Calculations on WPd3 (P63/mmc) with HSE06 yield an atomic volume of 15 Å3/atom.

With r2SCAN, we obtain for Sr2MnO3 (Immm) (-0.5% uniaxial strain along [010]) an atomic volume of 15 Å3/atom.

With MS-PBEl, we obtain for K2Li2SeTe (P4mm) an atomic volume of 28 Å3/atom.

In the lab, unstrained MnB2 (P6/mmm) shows a volume of 7.93 Å³/atom (diffraction). Calculations on AlB2-type MnB2 (+1.5% uniaxial strain along [1-100]) with r2SCAN yield an atomic volume of 8 Å3/atom.